Computed values

C2H6N2O [P212121]; r2SCAN+rVV10; V/N 8 Å³ per atom [experiment: volume = 8.86 Å³/atom (8 K, diffraction)]